First-principles data

According to DFT-HSE06, orthorhombic NiSO₄ (nickelous sulfate) (space group Cmcm) has a theoretical least direct gap of 5.23 eV. At the HSEsol level, rock-salt silver monochloride (space group Fm-3m) shows a theoretical least direct gap of 4.50 eV. When AgCl (Fm-3m) is measured, the smallest direct gap is 5.15 eV. At the G₀W₀@r2SCAN level, AgCd2GaS4 (space group Pmn21) (on the r2SCAN structure) shows a theoretical least direct gap of 2.48 eV. When it is measured, the band gap is 2.28 eV (single crystal, 297 K, optical absorption edge). At the DFT-PBE level, AsI3 (space group R-3) (remark: it relaxed far from the starting structure) shows a theoretical least direct gap of 2.26 eV. According to G₀W₀@r2SCAN, Ba3MgTa2O9 (space group P-3m1) (on the r2SCAN structure) has a theoretical least direct gap of 5.67 eV. According to r2SCAN0, orthorhombic BaMgF₄ (barium magnesium tetrafluoride) (space group Cmc2₁) has a theoretical least direct gap of 10.67 eV. Experiment gives it an optical gap of 9.5 eV (absorption onset from transmission and excitation spectra). According to PBE+D3, monoclinic InCl₃ (indium trichloride) (space group C2/m) has a theoretical least direct gap of 3.47 eV. At the HSE06+D3 level, monoclinic copper germanium sulphide shows a theoretical least direct gap of 1.51 eV. As measured, it has a band gap of 1.65 eV (powder, 295 K, quantum-efficiency edge). According to QSGW with the vertex, galena (PbS) (space group Fm-3m) (on the r2SCAN+rVV10 structure) has a theoretical least direct gap of 0.98 eV. In the lab, it shows a smallest direct gap of 0.41 eV (rocksalt, 300 K, direct). At the r2SCANh level, cubic perovskite strontium metagermanate shows a theoretical least direct gap of 2.73 eV. Measurements on SrGeO3 (Pm-3m) find a smallest direct gap of 3.5 eV (cubic perovskite). According to BEEF-vdW, cubic yttrium sesquioxide has a theoretical least direct gap of 4.24 eV. In the lab, it shows a band gap of 5.6 eV (approximate value). At the B3LYP level, tetragonal Sr₂CuO₂Br₂ (space group I4/mmm) (remark: it relaxed far from the starting structure) shows a theoretical least direct gap of 3.27 eV. At the DFT-HSE06 level, monoclinic Li₂In₂SiSe₆ (space group Cc) shows a theoretical least direct gap of 2.51 eV. As measured, it has a band gap of 2.54 eV (powder). According to OFR2, Tl4CdI6 (space group P4/mnc) has a theoretical least direct gap of 2.14 eV. As measured, it has a band gap of 2.8 eV. At the HSEsol level, rhombohedral perovskite lanthanum aluminium oxide shows a theoretical least direct gap of 5.41 eV. Experiment gives it a band gap of 5.6 eV (single crystal, optical measurement). At the CAM-B3LYP level, monoclinic Pb₂VO₂(SeO₃)₂Cl (space group P2₁) (on the r2SCAN structure) shows a theoretical least direct gap of 5.55 eV.